Calculated properties

| compound | symmetry | system | theory | result | measured |
|---|---|---|---|---|---|
| KTl3CrF5 | R32 | - | r2SCAN+U | heat of formation -1.90 eV per atom | - |
| Li2Mn3B2O7 | Cc | - | r2SCAN | volume per atom 9.5 Å³ per atom | - |
| RbInS2 | I-4m2 | - | r2SCAN | volume per atom 27.6 Å³ per atom | RbInS2 (C2/c): volume 29.33 Å³/atom (diffraction) |
| MgV3O4 | R-3m | - | r2SCAN+U | heat of formation -2.34 eV per atom | - |
| monoclinic WFeSr₂O₆ | - | - | PBEsol+DMFT at 600 K, paramagnetic | largest single-axis instantaneous local moment from dynamical mean-field theory 3.86 μ_B; largest long-time local moment (z component, paramagnetic DMFT) 3.8 μ_B; paramagnetic bandgap E_g calculated with DMFT 1.3 eV | - |
| MoNi4Rh4 | I4/mmm | - | PBE | heat of formation -0.09 eV per atom | - |
| CdVBr4 | P2/m | - | HSE06 | theoretical energy band gap 3.13 eV | - |
| monoclinic MnSrP₂ | P2₁/m | - | r2SCAN | theoretical smallest direct band-gap energy E_g,dir 0.35 eV | - |
| beta-VNaO₃ | - | ion: Na, by: vacancy, directions: 1 | r2SCAN (on a learned potential's structures, which DFT didn't relax again where its forces were small, with any size correction from that potential's own relaxations) | Na vacancy migration barrier 0.31 eV | - |
| monoclinic HfK₂S₃ | C2/m | - | r2SCAN | volume per atom 25.1 Å³ per atom | - |
| cubic TiEuN₂ | Fd-3m | - | r2SCAN | volume per atom 12.3 Å³ per atom | - |
| rhombohedral SbSeCl | R-3m | - | optB86b-vdW | crystallographic density D_x 4.58 g/cm³ | - |
| orthorhombic GaLiK₂As₂ | Pmmn | - | r2SCAN+rVV10 | magnetic moment per atom 0.00 μB/atom | - |
| tetragonal Mn₂CsF₅ | I422 | - | r2SCAN | maximum atomic magnetic moment μ_max 4.08 μ_B; magnetisation μ_0M 0.00 T; energy of the lowest non-ferromagnetic order relative to the ferromagnetic state -52 meV per magnetic atom | - |
| cubic Rh₇Zr | Fm-3m | - | r2SCAN | volume per atom 14.4 Å³ per atom | - |
| orthorhombic SnMn₄As₃ | Pmmn | - | r2SCAN | heat of formation -0.34 eV per atom | - |
| triclinic Fe₆Mn₂O₁₁ | P1 | - | r2SCAN+rVV10 | volume per atom 10.4 Å³ per atom | - |
| TiSiO4 | P6422 | - | PBE | heat of formation -2.89 eV per atom | - |
| RbYbF3 | Pm-3m | - | r2SCAN+rVV10 | crystallographic density D_x 5.69 g/cm³; formation energy with respect to competing phases 27 meV/atom; cohesive energy 4.75 eV per atom | - |
| tetragonal BaCN₂ | I4/mcm | - | HSE06 | theoretical smallest direct band-gap energy E_g,dir 4.03 eV | - |
| trigonal Hf₂MnCl₆ | P-3m1 | - | r2SCAN+U | magnetic moment per atom 0.00 μB/atom | - |
| rhombohedral Nb₃HfO₆ | R-3 | without spin polarization | PBE | heat of formation -2.65 eV per atom | - |
| tetragonal SnPtIrYSi | P4/nmm | - | r2SCAN | volume per atom 18.7 Å³ per atom | - |
| trigonal MnSrTeO₆ | P312 | - | HSE06 | theoretical smallest direct band-gap energy E_g,dir 4.37 eV | - |
| monoclinic Cr₅Li₁₃O₁₈ | C2/c | - | r2SCAN+U+rVV10 | crystallographic density D_x 3.61 g/cm³; formation energy with respect to competing phases 33 meV/atom | - |
| orthorhombic AgLa | Cmcm | - | r2SCAN | bulk modulus K 50 GPa | AgLa (Pm-3m): bulk modulus 48.9 GPa (270 K, from measured elastic constants) |
| hexagonal Bi₃La₅Br | P6₃/mcm | - | PBE | volume per atom 32.0 Å³ per atom | volume 31.03 Å³/atom (diffraction) |
| trigonal Co₂TeO₆ | P312 | double counting: fixed, kelvin: 600 | PBEsol+DMFT at 600 K with no U on the anions and a fixed double counting, paramagnetic | DMFT spectral gap in the paramagnetic state 0.0 eV; largest long-time local moment (z component, paramagnetic DMFT) 2.5 μ_B; largest single-axis instantaneous local moment from dynamical mean-field theory 2.64 μ_B | - |
| orthorhombic BaGe₂ | Cmmm | - | r2SCAN | crystallographic density D_x 5.49 g/cm³; cohesive energy 3.81 eV per atom; total DOS at the Fermi energy 0.45 per eV per atom | BaGe2 (orthorhombic BaSi2 type, Pnma): density 5.14 g/cm³ |
| monoclinic NiKF₅ | P2₁ | - | r2SCAN | magnetic moment per atom 0.00 μB/atom | - |
| tetragonal MnMoB₂ | I4₁md | - | r2SCAN | heat of formation -0.47 eV per atom | - |
| orthorhombic NbRhO₄ | Cmmm | - | r2SCAN | volume per atom 11.2 Å³ per atom | - |